Computed values

vdW-DF3-opt1 gives BaSrGe4P4 in P2/m an average volume per atom of 23 A^3/atom.
N12 gives Zr3C2P in P6_3/mmc an average volume per atom of 14 A^3/atom.
TM gives Ba2Sb2O7 in Imma an average volume per atom of 15 A^3/atom.
r²SCAN gives MgHg4STe4 in Imm2 an average volume per atom of 33 A^3/atom.
PBEsol gives CdS in R3m an average volume per atom of 25 A^3/atom. Experimentally, CdS (F-43m) has a volume of 24.81 Å³/atom (diffraction).
HSE06 predicts that Ti2TaAl3 in Cmmm has an average volume per atom of 16 A^3/atom.
BEEF-vdW predicts that ZnCdSe2 in P4/mmm has an average volume per atom of 22 A^3/atom.
PET-OMAD-S (machine-learned potential) gives Cu4TiTe3S in Cm an average volume per atom of 21 A^3/atom.